DFT results

compound & symmetry & observed & method & result \\
\hline
hexagonal SmMn₆Sn₆(11-20) surface & P6/mmm, #191 & - & DFT-r2SCAN & workfunction 3.93 eV \\
LiGeSbTe3 & P3m1 & - & phonons at Γ and the response to a field (r²SCAN+rVV10) & zero-frequency dielectric constant ε(0) given to AMSET 244.4; ħω_po 23 meV \\
hexagonal SrAgBi & P6₃/mmc, #194 & - & DFT-PBEsol & net magnetic moment μ 0.00 μ_B/atom \\
rhombohedral Ca₂Rh₃In & R-3m, #166 & - & DFT-r2SCAN & bulk modulus B 110 GPa \\
tetragonal Sc₂MgGa₂ & P4/mbm, #127 & volume 20.07 Å³/atom (293 K, diffraction) & DFT-r2SCAN & V/N 19.9 Å^3/atom \\
cubic MgIn₅S₈ & F-43m, #216 & - & DFT-r2SCAN & ρ 4.37 g/cm^3; signed distance to the hull of all other phases (positive above) 38 meV/atom; cohesive energy (E_coh) 3.53 eV/atom; N(E_F) 0.20 per eV per atom \\
La3Cu3Bi4 & I-43d & - & DFT-r2SCAN & net magnetic moment μ 0.00 μ_B/atom \\
tetragonal cadmium telluromolybdate & P-42₁m, #113 & - & r²SCAN+D4 & formation energy from the elements -1.68 eV/atom \\
defect chalcopyrite mercury gallium sulfide & - & - & DFT-r2SCAN & formation energy from the elements -0.68 eV/atom \\
NiAs-type molybdenum mononitride & P6₃/mmc, #194 & MoN (phase not stated): formation enthalpy -17 kcal/mol & DFT-r2SCAN & formation energy from the elements -0.49 eV/atom \\
tetragonal ZrMoN & P4/nmm, #129 & - & DFT-r2SCAN & relative width of the superconducting gap distribution on the Fermi surface in r2SCAN, with any spin-orbit coupling correction 75 %; clean-limit London penetration depth (r2SCAN, with any spin-orbit correction) 48 nm; coherence length ξ of the defect-free superconductor from r2SCAN, with any correction for spin-orbit interaction 329 nm; λ_ep⟨(ħω)²⟩ in r²SCAN, including any correction for spin–orbit coupling 613 meV²; logarithmic moment ω_log of the Eliashberg spectral function at the r2SCAN level, after any spin-orbit correction 28.2 meV \\
tetragonal NaFe₂Si₂ & I4/mmm, #139 & - & DFT-r2SCAN & G-modulus 41 GPa; E-modulus 108 GPa \\